Calculated properties

PBE predicts that a (0001)-oriented slab of Lu$_{2}$O$_{3}$ (around 12 angstroms thick, outermost oxygen swapped out for sulfur) has an electron affinity of 4.9 eV.

As measured, In2O3 (Ia-3) has an electron affinity of 4.5 eV. HSE06@PBE predicts that the (0001) surface of corundum-type In2O3 (R-3c) (9.7 Å film) has an electron affinity of 4.9 eV.

PBE+D3(BJ) gives a 2D slab of Sn$_{3}$GeSe$_{8}$ (P2/m) (1L nanosheet) an electron affinity of 5.4 eV.

HSE06@PBE predicts that a 2D form of Bi2SSeTe (#160) (1L) (remark: doubtful) has an electron affinity of 4.8 eV.

PBE+rVV10L+U gives a 2D slab of CrCl$_{3}$ an electron affinity of 4.6 eV.

In experiments on CdTe (F-43m), the electron affinity is 4.28 eV (p-type). PBE0@PBE gives the (110) surface of zinc-blende CdTe (F-43m) (9.4 Å film) an electron affinity of 3.4 eV.

Measurements on Sb2Se3 (Pnma) find an electron affinity of 4.15 eV. rev-vdW-DF2 predicts that a 2D slab of rhombohedral Sb$_{2}$Se$_{3}$ (R$\bar{3}$m) (2L) has an electron affinity of 5.1 eV.

r2SCAN predicts that the Al$_{2}$NP (11$\bar{2}$0) surface (R3m) (film 5.2 angstroms in thickness) has an electron affinity of 4.2 eV.

LDA gives a 2D slab of BiSbS$_{3}$ (R3m) (1L nanosheet) (remark: doubtful) an electron affinity of 5.5 eV.

r2SCAN gives the lacunar spinel V$_{4}$GaS$_{8}$ (001) surface (F$\bar{4}$3m) (film 4.8 angstroms in thickness) (remark: doubtful) an electron affinity of 5.1 eV.

PBE gives the In$_{5}$P$_{3}$As$_{2}$ (100) surface (Imm2) (film 8.6 angstroms in thickness) an electron affinity of 4.0 eV.

Measurements on WS2 (R3m) find an electron affinity of 3.62 eV (film, 1 layer, inverse photoemission with UPS). LDA gives a 2D slab of tungstenite (WS$_{2}$) (P6$_{3}$/mmc) (1L nanosheet) an electron affinity of 4.0 eV.